MACE-MPA-0 (machine-learned potential) predicts that Ag1 K5 S3 (No. 189) has a lowest optical phonon at the zone centre (negative if imaginary) of 14.86 cm⁻¹.
B3LYP gives Ge2 Si3 Sn1 (No. 156) (ε_biax = +1% in the (0001) plane, all other strains zero) a calculated smallest direct gap of 1.329 eV.
Experiment gives Sr2CrO4 (Pna21) a volume of 14.80 Å³/atom (diffraction). GGA-PBE gives α-Sr2CrO4 a volume of 13.2 Å³/atom.
MACE-MPA-0+D3(BJ) (machine-learned potential) gives ordered CuIn0.5Ga0.5O2 (No. 164) (uniaxial strain ∥ [0001]: +1.5%, transverse dimensions constant) an energy relative to the unstrained cell of 3.084 meV/atom and a uniaxial stress, positive in tension of 5.127 GPa.
GGA-PBE predicts that In1 N8 Sc6 Y1 (No. 25) ((001) in-plane biaxial strain of -0.75%) has a volume of 12.0 Å³/atom.
PET-MAD-S 1.6 (machine-learned potential) predicts that ordered InP0.5Sb0.5 (No. 115) has a lowest optical phonon at the zone centre (negative if imaginary) of 38.47 cm⁻¹.
GLLB-SC predicts that Al1 Nb1 O4 (No. 44) ((001) in-plane biaxial strain of +3%) has a mean electron effective mass of 1.74 m_e.
As measured, ScB2 (P6/mmm) has a volume of 10.08 Å³/atom (diffraction). r²SCAN gives AlB2-type ScB2 (P6/mmm) a volume of 10.1 Å³/atom.
revTPSS gives ordered Ga0.5In0.5As0.5Sb0.5 (No. 160) (+4.5% strain applied along the [0001] axis) an energy relative to the unstrained cell of 15.29 meV/atom and a uniaxial stress, positive in tension of 3.882 GPa.
SevenNet-0 (machine-learned potential) gives N1 Ti1 W1 (No. 156) a lowest optical phonon at the zone centre (negative if imaginary) of 167.1 cm⁻¹.
rev-vdW-DF2 predicts that ordered MoSe0.5Te1.5 (No. 156) (ε_biax = +1.5% in the (0001) plane, all other strains zero) has a hole mass (harmonic mean over directions) of 1.439 m_e and a mean in-plane stress, positive in tension of 2.392 GPa.
LDA gives K1 O1 Se1 V1 (No. 25) a density of states within about 0.2 eV of the Fermi level of 0.458 states/eV per atom, a mean Fermi velocity of 2.371 10⁵ m/s, a spin polarisation near the Fermi level of 98.71 % and a largest spin moment on one atom of 1.714 μB.
GGA-PBE predicts that anatase TiO2 (ε_biax = +2.4% in the (001) plane, all other strains zero) has a mean distance to the nearest neighbour of 1.993 Å, a shortest distance from Ti to its first shell of neighbours of 1.993 Å and a longest distance from Ti to its first shell of neighbours of 2.003 Å.
SevenNet-l3i5+D3(BJ) (machine-learned potential) gives Hf2GeSiO8 (I-4m2) a formation energy of -2.96 eV/atom.
r²SCAN gives L12 Ni3Pt (No. 221) a bulk modulus of 226 GPa.
GGA-PBEsol predicts that Ga1 N2 Y1 (No. 156) (lattice parameters set to ScGaN2 values) has a calculated band gap of 1.26 eV.
GGA-PBEsol predicts that HfMoPt8 (P-1) has a longest distance from Mo to its first shell of neighbours of 2.805 Å.
In experiments on NaSbO3 (R-3), the volume is 12.92 Å³/atom (diffraction). GGA-PBEsol predicts that ilmenite NaSbO3 (R-3) has a volume of 13.2 Å³/atom.
GGA-PBEsol gives Ge1 Mg1 O5 Ti1 (No. 38) ((010) in-plane biaxial strain of -1.2%) a volume of 10.9 Å³/atom.
GGA-PBEsol predicts that ordered PbHf0.5Ti0.5O3 (No. 99) (remark: doubtful: it includes the strain energy of another functional's geometry) has a formation energy of -2.45 eV/atom.
GGA-PBEsol gives Co1 Ni1 O6 Y2 (No. 187) (remark: not the ground state) a net magnetic moment of 0.22 μB/atom.
GGA-PBE predicts that PbSc2SnO6 (R32) has a calculated smallest direct gap of 1.323 eV.
r²SCAN gives Cd3 Mg3 Se1 Te5 (No. 156) (ε_biax = +3.6% in the (10-10) plane, all other strains zero) a mean distance to the nearest neighbour of 2.811 Å, a shortest distance from Cd to its first shell of neighbours of 2.775 Å and a longest distance from Cd to its first shell of neighbours of 2.919 Å.
HSE06@PBE predicts that Al2TaNbO8 (Pnc2) has a calculated band gap of 4.95 eV.
GGA-PBEsol gives Mo1 N3 Ti2 (No. 139) (P = 12 GPa) a density of states within about 0.2 eV of the Fermi level of 0.501 states/eV per atom.
PET-MAD-S 1.6 (machine-learned potential) predicts that WC-type MoN (P-6m2) (remark: doubtful: it includes the strain energy of another functional's geometry) has an energy relative to the P63mc structure of 96.02 meV/atom.
PET-OMat-S (machine-learned potential) predicts that PbSi2N4 (P21/m) has a lowest optical phonon at the zone centre (negative if imaginary) of 47.71 cm⁻¹.
r²SCAN predicts that ordered CsCl0.5Br0.5 (No. 123) ((001) in-plane biaxial strain of -1.5%) has a mean electron effective mass of 0.47 m_e.
r²SCAN+D3(BJ) gives ordered InSe0.625S0.375 (No. 156) a formation energy of -0.70 eV/atom.
LAK predicts that ordered Si0.5Sn0.5 (No. 166) has a calculated smallest direct gap of 0.919 eV.
PET-MAD-S 1.6 (machine-learned potential) gives ordered PbGe0.5Si0.5O4 (No. 35) ((010) in-plane biaxial strain of +0.5%) a volume of 11.2 Å³/atom.
r²SCAN predicts that Ge1 Mg3 N6 Si2 (No. 157) has a volume of 11.2 Å³/atom.